Fe3Ga4 (C2/m): calculated and measured properties

Band gap: calculated: DFT (r2SCAN) 0.00 eV | lab: 0 eV (a metal, no gap)
Volume: calculated: DFT (r2SCAN) 13.7 Å³/atom | lab: 13.88 Å³/atom (diffraction)
Debye temperature: calculated: DFT (r2SCAN) 407 K | lab: 230 K (base-centred monoclinic, calorimetric, specific heat)
Net moment: calculated: DFT (r2SCAN) 0 μB/atom | lab: 0.643 μB/atom (at a low temperature, from the saturation magnetisation, on a single crystal)
Density: calculated: DFT (r2SCAN) 7.73 g/cm³ | lab: 7.58 g/cm³ (Fe3Ga4 type, monoclinic, direct density measurement)